Ag₂BGaS₄ in No. 82 was studied in HSE06, where its theoretical minimum direct band gap equals 3.00 eV. Within r2SCAN, Sr2Hf3O8 in C2/m is found to have a volume of 15.2 Å3/atom. Within r2SCAN+rVV10, averaged at 300 K, cubic AgBiBr₆Cs₂ is found to have an average hole effective mass of 0.41 m0. Within r2SCAN, K₄O₆Os in No. 167 is found to have an incompressibility of 34 GPa. Within RPBE, Fe₇InN₂ in No. 225 (compare: mixture) is found to have a V_RPBE of 11.70 Å3/atom, a RPBE formation energy of 0.062 eV/atom and a highest RPBE on-site magnetic moment of 3.08 μB. SiTa₂ in No. 140 was studied in anisotropic Eliashberg theory in r2SCAN, where its anisotropic Eliashberg Tc (r2SCAN) equals 0.4 K. Within PBEsol, Mo₇Zr in No. 123 is found to have an enthalpy of formation of -0.02 eV/atom. Ba₃O₇Sr₄ in No. 71 was studied in r2SCAN, where its Debye velocity vD equals 3.23 km/s, its highest acoustic velocity v_max over all propagation directions equals 5.27 km/s, its minimum acoustic velocity v_min over all propagation directions equals 2.76 km/s, its polycrystalline acoustic impedance equals 28.0 MRayl and its κ_min (Cahill, 300 K) equals 0.78 W/m-K. Within strained cells' stresses (r2SCAN+rVV10), Br₂HLa in No. 194 is found to have a P-wave modulus M as provided to AMSET of 47 GPa. Within r2SCAN, Li₂O₃Ru in No. 12 is found to have an incompressibility of 130 GPa. Within r2SCAN+rVV10, Fe₇Ga in No. 123 is found to have an enthalpy of formation of -0.07 eV/atom. Within the Bethe-Salpeter equation for an X-ray absorption spectrum (on r2SCAN's bands), PSr in No. 189 (remark: at one of P's 2 sites) is found to have a σ_abs at the first P K-edge XAS peak (BSE) of 0.21 Mb. Within r2SCAN, L12 AuPd₃ is found to have a transport spin polarisation Pt (negative for minority spin) of 4 %, a minimum plasma frequency over all directions of 6.16 eV, a highest Drude plasma frequency along any direction of 6.16 eV, a ρλ of 8.0 10⁻¹⁶ Ω m², a best-axis ρλ product of 8.0 10⁻¹⁶ Ω m² and a (ρλ)_max (worst axis) of 8.0 10⁻¹⁶ Ω m². The (11-23) face of Ga₄Ni₃Rh in No. 146 (no spin) was studied in PBEsol, where its γ_surf equals 1.66 J m-2. Within r2SCAN, In₂O₄₉P₁₂Si₂Ti₆ in No. 148 is found to have a net spin moment of 0.00 μB/atom. N₃PTh₃ in No. 148 was studied in HSE06, where its theoretical energy band gap equals 1.13 eV. Within r2SCAN, Cs4BaI5 in R-3m is found to have a volume of 54.5 Å3/atom. In₄Se₃ in No. 58 was studied in r2SCAN, where its volumetric mass density equals 5.77 g/cm3, its energy relative to competing phases equals 18 meV/atom and its cohesive energy (E_coh) equals 3.02 eV/atom. Within r2SCAN, the (100) face of HfNa₃NbO₁₂Si₃ in No. 9 is found to have a γ_surf of 1.03 J m-2. The (11-24) surface of CaZnSi in P63/mmc was studied in r2SCAN, where its γ_surf equals 1.05 J m-2. Within Boltzmann equation in r2SCAN+rVV10, Ga2GeSe in I-42d is found to have a proportion of κL due to wave-like phonon tunnelling at 300 K (Boltzmann equation, r2SCAN) of 1.77 %, a ratio of largest to smallest principal lattice thermal conductivity at 300 K from the phonon Boltzmann equation at the r²SCAN level of 1.05, a lattice contribution to the thermal conductivity along the least conducting axis at 300 K, calculated by solving the BTE with the r²SCAN functional of 10.23 W/m-K, a mean relative phonon linewidth at 300 K (BTE, r2SCAN) of 1.10 % and an isotropically averaged lattice contribution to the thermal conductivity at 300 K (vdW-corrected r2SCAN) of 10.58 W/m-K. Mg₂O₃Sc in No. 71 was studied in isotropic Eliashberg theory in PBEsol, where its superconducting critical temperature Tc from the isotropic Eliashberg equations equals 0.0 K. B₂NbTi in No. 38 was studied in r2SCAN, where its modulus of rigidity (G) equals 198 GPa and its Young's modulus (Y) equals 468 GPa. Within r2SCAN, tetragonal scheelite BiO₄V is found to have a volume of 12.7 Å3/atom. Experimentally, BiO4V (Pbcn) has a volume of 13.44 Å³/atom (diffraction). The (201) surface of Zr4N3 in C2/m was studied in r2SCAN, where its work function Φ equals 3.29 eV. gray antimony (Sb) was studied in r2SCAN+rVV10, where its volumetric mass density equals 6.59 g/cm3, its energy relative to competing phases equals 0 meV/atom, its cohesive energy (E_coh) equals 2.80 eV/atom and its Fermi-level density of states equals 0.07 per eV per atom. Measurements on it find a density of 6.7 g/cm³ (antimony, A7 (arsenic type)) and a cohesive energy of 265 kJ/mol (0 K). SrRu2O8 in R-3 was studied in r2SCAN, where its net spin moment equals 0.18 μB/atom. Within r2SCAN+DMFT at 600 K with a fixed double counting, full-Heusler AlCo₂Mn (double counting: fixed, bands: r2scan, kelvin: 600) is found to have a relative resistivity variation (assumed scattering rate 1/τ → 0.1/τ) of 12 %, a DMFT-calculated S²/ρ in the PM phase at 600 K of 0.3 μW/(cm K²) and an electronic thermal conductivity κe in the paramagnetic state at 600 K from DMFT of 7.6 W/m-K. Within HSE06 with spin-orbit coupling where it matters, over all directions, Cl₄FSb in No. 82 is found to have an electron effective mass of 0.67 m0. Within r2SCAN, Al₃Cu₂Tb in No. 191 is found to have a plasma frequency anisotropy ωp,mid/ωp,max along the principal axes of 1, an integrated solar absorptance A_sol of an optically flat surface of 41 %, a visible light transmission (VLT) at 10 nm film thickness of 17 %, a localized surface plasmon resonance quality factor −ε1/ε2 at 555 nm of 0.01, an optical reflectivity at a wavelength of 555 nm of 58 % and a ΔR between polarizations at 555 nm of 6 points. Within r2SCAN+rVV10, As₂OSe₂ in No. 2 is found to have an enthalpy of formation of -0.45 eV/atom. Mg₄SSe₂Te in No. 194 was studied in r2SCAN+rVV10, where its volumetric mass density equals 4.11 g/cm3, its energy relative to competing phases equals 51 meV/atom and its cohesive energy (E_coh) equals 3.65 eV/atom.